formula, symmetry, experimental value, functional, result
Ca2RhN2, I4/mmm, -, r2SCAN, crystallographic density Dx 4.43 g/cc; atomization energy per atom 4.56 eV atom⁻¹; D(EF) 0.57 per eV per atom
YFe2Co3, Cmmm, -, r2SCAN, crystallographic density Dx 7.28 g/cc; signed distance to the hull of all other phases (positive above) 80 meV atom⁻¹; atomization energy per atom 4.71 eV atom⁻¹; D(EF) 0.57 per eV per atom
tetragonal Sr2CaWO6, -, "Sr2CaWO6 (P21/c): volume = 13.84 Å³/atom (293 K, diffraction)", r2SCAN+rVV10, atomic volume 13.7 Å³/atom
Ag3O4, Fm-3m, -, PBE, ΔHf 0.06 eV atom⁻¹